compound & space group & case & functional & remark & ionization potential [eV] & experimental value \\
\hline
(101̄0)-oriented B4 zinc oxide surface & - & 11.4 Å thin film & WC & - & 5.76 & ionisation energy 7.82 eV ((10-10) face) \\
(112̄0)-oriented Hg₂MgS₃ surface & No. 156 & 6.2 Å thin film & LAK & - & 6.05 & - \\
Sn₃S₂Se₄ & No. 146 & free-standing 2D crystal, 1 layer thick & DFT (LDA) & doubtful & 6.44 & - \\
GeSb2STe3 & R3m & sheet, 1 layer & hybrid DFT (HSE06) & doubtful & 5.45 & - \\
(112̄0)-oriented ZnCd₃Se₄ surface & No. 156 & 4.2 Å thin film & DFT (LDA) & - & 6.06 & - \\
(101̄0)-oriented wurtzite aluminum phosphide surface & No. 186 & 6.7 Å thin film & DFT (PBE) & - & 5.77 & - \\
(100)-oriented cristobalite-type boron arsenate surface & No. 82 & 9.0 Å thin film & HSE06@PBE & - & 9.80 & - \\
(100)-oriented GeSc₂Te₄ surface & No. 119 & 11.7 Å thin film & DFT (PBEsol) & - & 4.84 & - \\